Calculated properties

Buckingham (force field) run on titanium dioxide(B) (C2/m), -2% uniaxial strain along [010] finished: energy relative to the unstrained cell = 4.602 meV/atom, uniaxial stress, positive in tension = -6.229 GPa
DFT-LDA run on LaNaO6Zr2 (P4/mmm) finished: calculated smallest direct gap = 3.218 eV
PET-OMat-S (machine-learned potential) run on HfO8V2W (Cmmm) finished: lowest optical phonon at the zone centre (negative if imaginary) = 58.38 cm⁻¹
DFT (PBEsol) run on O6Pb2SnZr (P4mm), -3.6% uniaxial strain along [001], other dimensions held finished: calculated smallest direct gap = 2.474 eV
r²SCAN+rVV10 run on Ga3Nd (Pm-3m), -1.6% biaxial strain in the (001) plane finished: net magnetic moment = 0.0 μB/atom
DFT (r2SCAN) run on BaMgO7Se2 (Ama2), on the lattice of BaMgTe2O7 finished: mean distance to the nearest neighbour = 1.869 Å, mean distance from the Se site to its first shell of neighbours = 1.841 Å
DFT (PBEsol) run on C3GePb3Sn (R3m) finished: calculated band gap = 0.0 eV
HSE06@PBE run on Sn2ZnF6 (Immm) finished: calculated smallest direct gap = 4.545 eV
DFT (PBE) run on WC-type NbN (P-6m2), -0.8% biaxial strain in the (10-10) plane finished: density of states within about 0.2 eV of the Fermi level = 0.117 states/eV per atom, energy relative to the unstrained cell = 3.221 meV/atom, mean in-plane stress, positive in tension = -5.800 GPa
Stillinger-Weber (force field) run on Hg5Se4Te (I-4m2) finished: elastic constant C44 = 21.39 GPa, Poisson's ratio (Hill average) = 0.342, longitudinal speed of sound in a polycrystal = 2.955 km/s, transverse speed of sound in a polycrystal = 1.447 km/s, elastic Debye temperature = 157.1 K
GW (G0W0 from LDA) run on cubic cesium lead bromide, -2.4% uniaxial strain along [111] finished: calculated band gap = 2.4 eV
PBE+U run on FeO6Sb2Sr2 (I4/mmm) finished: lattice constant a = 3.811 Å, lattice constant c = 22.82 Å
DFT (PBE) run on rock-salt MgS (Fm-3m) finished: mean electron effective mass = 0.34 m_e
DFT (PBEsol) run on face-centered cubic cobalt finished: elastic constant C12 = 201.9 GPa, elastic constant C44 = 167.8 GPa, largest spin moment on one atom = 1.582 μB, Poisson's ratio (Hill average) = 0.295, longitudinal speed of sound in a polycrystal = 6.564 km/s, transverse speed of sound in a polycrystal = 3.542 km/s; vs expt.: C12 = 160 GPa (298 K), C44 = 92 GPa (298 K), Poisson's ratio = 0.337 (β (fcc), 298 K); Co (P63/mmc): transverse speed of sound = 3.04 km/s; Co (cubic close-packed (fcc), nanocrystalline, Fm-3m): ordered moment = 1.8 μB (film, 21.6 nm, for Co, 300 K, SQUID magnetometry); Co (fcc + hcp): longitudinal speed of sound = 5.749 km/s (polycrystal, cast, mixed 33% fcc and 67% hcp)
DFT (PBEsol) run on ZrTiV2Co4Si4 (Pm) finished: density of states within about 0.4 eV of the Fermi level = 0.815 states/eV per atom
DFT (PBEsol) run on Cr2GaC MAX phase (P63/mmc) finished: lattice constant a = 2.838 Å, lattice constant c = 12.39 Å, density = 7.138 g/cm³, mean distance to the nearest neighbour = 2.116 Å, shortest distance from C to its first shell of neighbours = 1.948 Å, longest distance from C to its first shell of neighbours = 1.948 Å; vs expt.: a = 2.88, c = 12.61 Å, density = 6.81 g/cm³ (theoretical density from lattice parameters)
DFT-LDA run on C4GeSn5 (P3m1) finished: volume = 18 Å³/atom
DFT (PBEsol) run on chromium(II) selenide (P6_3/mmc) (remark: not the ground state) finished: net magnetic moment = 1.6 μB/atom
DFT (r2SCAN) run on KP2Pt2Y (Pmm2) finished: density of states within about 0.2 eV of the Fermi level = 0.357 states/eV per atom
DFT (PBE) run on MgZn5O6 (Cm), +1.6% biaxial strain in the (001) plane finished: longest distance from Zn to its first shell of neighbours = 2.025 Å, strain normal to the (001) plane = -1.547 %
PBE0 run on Al4BiSb3 (P-4m2), on the lattice of Ga4Sb3Bi finished: calculated smallest direct gap = 2.157 eV
PBE+D3(BJ) run on copper(II) sulfide (P6_3/mmc), on the lattice of CuSe finished: density of states within about 0.4 eV of the Fermi level = 0.401 states/eV per atom
vdW-DF2 run on RuIrO4 (Cmmm) finished: density of states within about 0.2 eV of the Fermi level = 0.520 states/eV per atom
DFT (PBEsol) run on Ge4Si3Zr (P3m1) finished: volume = 23 Å³/atom